First-principles data

PET-OMat-S (machine-learned potential) gives Sn2Au3Ni3 [Pm] (remark: without LO-TO splitting) an ω_max(Γ) of 209 1/cm. r²SCAN gives cubic SnMg2 a mean atomic volume of 25.6 Å3/atom. Measurements on it find a volume of 25.80 Å³/atom (diffraction). r²SCAN gives ordered Sc0.75Al0.25N [Cm] a directionally averaged hole effective mass (harmonic mean) of 0.393 m0. rev-vdW-DF2 predicts that AsF5 [I4/m] (-0.5% biaxial strain in the (001) plane) has a strain energy of 0.152 meV atom⁻¹ and a mean in-plane stress (negative in compression) of -0.126 GPa. r²SCAN gives Y2La4O9 [C2/m] (-2.25% biaxial strain in the (100) plane, other dimensions held) a directionally averaged hole effective mass (harmonic mean) of 1.583 m0, a strain energy of 17.38 meV atom⁻¹ and a mean in-plane stress (negative in compression) of -8.162 GPa. HSE06@PBE predicts that ordered TlCl0.5I0.5 [Amm2] (-0.8% biaxial strain in the (001) plane) has a calculated band gap of 2.01 eV. LDA predicts that B-Ta2O5 [C2/c] has a mean atomic volume of 11.6 Å3/atom. Experimentally, Ta2O5 (Pmmm) has a volume of 12.73 Å³/atom (diffraction). r²SCAN predicts that Sn2Cd2AsP3 [Pc] has a crystal density of 4.969 g/cm^3, an avg. NN distance r_NN of 2.523 Å, a unit cell dimension a of 7.246 Å, a b-axis lattice constant of 8.452 Å, a unit-cell parameter c of 8.449 Å and a lattice parameter β (conventional cell) of 125.5 deg. GGA-PBEsol gives Be5S4Se [I-4m2] an elastic stiffness coefficient c13 of 62.77 GPa, an elastic stiffness coefficient c33 of 152.6 GPa, an elastic stiffness coefficient c44 of 78.87 GPa, a ν_VRH of 0.223, an isotropic aggregate V_P of 7.889 km s⁻¹ and a v_t (polycrystal) of 4.710 km s⁻¹. GGA-PBEsol gives ZnNi4Zr [F-43m] a unit cell dimension a of 6.683 Å, a crystal density of 8.708 g/cm^3, an avg. NN distance r_NN of 2.488 Å, a d_min(Ni–first shell) of 2.347 Å and a longest Ni–neighbour distance in the first coordination sphere of 2.379 Å. When it is measured, a = 6.792 Å (powder, X-ray diffraction). GGA-PBEsol predicts that CsCl-type AgF (+1% biaxial strain in the (001) plane) (remark: without LO-TO splitting) has an ω_max(Γ) of 153 1/cm. When unstrained AgF (Fm-3m) is measured, the zone-centre TO phonon is 176 cm⁻¹ (low temperature). GGA-PBE predicts that Ru3YSi2 [P6/mmm] (-1% biaxial strain in the (0001) plane) (remark: doubtful: the k-mesh, or the interpolation on it, may be too coarse) has an average DOS within approximately ±0.2 eV of the Fermi level of 0.953 states/eV per atom.